DFT results

compound; symmetry; system; theory; remark; ω_max(Γ) [1/cm]; lab value
ordered GeS0.5Te0.5; Pm, monoclinic; -; WC; without LO-TO splitting; 231; -
Sn3Ge2Si; P3m1; -; PET-OMat-S (machine-learned potential); without LO-TO splitting; 349; -
zinc-blende GaN; F-43m, cubic; +3% uniaxial strain along [111], other dimensions held; DFT (PBE); without LO-TO splitting; 499; unstrained GaN (F-43m): highest zone-centre phonon = 552 cm⁻¹
HgZnOS; P3m1; -; MACE-MPA-0 (machine-learned potential); without LO-TO splitting; 392; -
ordered Sn0.125Si0.875; Pm, monoclinic; +0.75% biaxial strain in the (100) plane; PET-OMat-S (machine-learned potential); without LO-TO splitting; 483; -
ordered Sn0.5Si0.5O2; P2, monoclinic; -; SevenNet-l3i5 (machine-learned potential); without LO-TO splitting; 1024; -
Ga2AlAs3; P3m1, trigonal; -1.6% biaxial strain in the (10-10) plane; GFN1-xTB (tight binding); without LO-TO splitting; 341; -
AuAlNBr; R3m, rhombohedral; -; vdW-DF-cx; without LO-TO splitting; 716; -
HgBr2; -; sheet; PET-OMat-S+D3(BJ) (machine-learned potential); without LO-TO splitting; 163; -
MoN; P63/mmc; -; PET-OMAD-S (machine-learned potential); without LO-TO splitting; 618; -
scheelite SrWO4; I41/a; at 6 GPa; DFT (PBE); without LO-TO splitting; 917; SrWO4 (I41/a) at ambient pressure: highest zone-centre phonon = 921 cm⁻¹ (room-temperature Raman scattering)
hexagonal NiS; -; -1.2% biaxial strain in the (0001) plane; DFT-LDA; without LO-TO splitting; 313; unstrained NiS (R3m): highest zone-centre phonon = 370 cm⁻¹ (Raman)
GaS; P-6m2; on the lattice of GaSe; CHGNet 0.3.0+D3(BJ) (machine-learned potential); without LO-TO splitting; 224; unstrained GaS (β, P63/mmc): highest zone-centre phonon = 357.6 cm⁻¹ (298 K, A1g mode, Raman)
Rb2NiTe2; Immm, orthorhombic; -2% uniaxial strain along [010]; DFT (PBE); without LO-TO splitting; 227; -
SrAl2ZrO6; P4/mmm, tetragonal; -; rigid-ion Morse (force field); without LO-TO splitting; 885; -
ordered W0.5Mo0.5Se2; -; two-dimensional structure, +1% biaxial strain in its plane; GFN1-xTB (tight binding); without LO-TO splitting; 304; -